Simulation summary

τ-Co21Al2B6 was studied in r2SCAN, where its bulk modulus equals 231 GPa.
Within r2SCAN, TiV3Zn2C2 [No. 156] is found to have a bulk modulus of 161 GPa.
Within PBEsol, Cr3B4 [No. 71] is found to have a bulk modulus of 319 GPa.
Within r2SCAN, HgBeSi2N4 [No. 82] is found to have a bulk modulus of 201 GPa.
Ca5Au3 [No. 140] was studied in r2SCAN, where its bulk modulus equals 42 GPa.
Within r2SCAN+rVV10, La2SnO5 [No. 15] is found to have a bulk modulus of 65 GPa.
Measurements on NbAs (I41md) find a bulk modulus of 179.6 GPa (tetragonal, powder, 300 K, high-pressure XRD). NbAs (niobium arsenide) [No. 109] was studied in r2SCAN+rVV10, where its bulk modulus equals 176 GPa.
CePa2O7 [No. 166] was studied in r2SCAN+rVV10, where its bulk modulus equals 207 GPa.
Within r2SCAN, ScFe4Al8 [I4/mmm] is found to have a bulk modulus of 123 GPa.
Within r2SCAN, ScMoB4 [No. 51] is found to have a bulk modulus of 249 GPa.
Within r2SCAN, NiAuF6 [No. 2] is found to have a bulk modulus of 39 GPa.
Within r2SCAN+rVV10, Cs2Th2S5 [No. 64] is found to have a bulk modulus of 47 GPa.
Within r2SCAN, YPt4Ga6 [P-6m2] is found to have a bulk modulus of 147 GPa.
Within PBEsol, Hg5Pb [Pmmn] is found to have a bulk modulus of 45 GPa.
Ag2In2SeS3 [No. 5] was studied in r2SCAN, where its bulk modulus equals 56 GPa.
Within r2SCAN, CrMnSb2 [No. 164] is found to have a bulk modulus of 67 GPa.
Within r2SCAN+rVV10, Ti8Nb [I4/mmm] is found to have a bulk modulus of 120 GPa.
Within PBEsol, anti-ThCr2Si2-type La2BiO2 is found to have a bulk modulus of 65 GPa.
La2GaN3 [No. 15] was studied in r2SCAN, where its bulk modulus equals 132 GPa.
Measurements on Ni (Fm-3m) find a bulk modulus of 187.6 GPa (0 K). hcp nickel was studied in r2SCAN, where its bulk modulus equals 214 GPa.
Within r2SCAN, CaNdYBeO5 [No. 33] is found to have a bulk modulus of 159 GPa.
BaMg2Ag3 [Cmcm] was studied in r2SCAN, where its bulk modulus equals 39 GPa.
Within r2SCAN+U, CaMn2F6 [P42/mnm] is found to have a bulk modulus of 86 GPa.
Within r2SCAN, BaCu2As2 [No. 139] is found to have a bulk modulus of 63 GPa.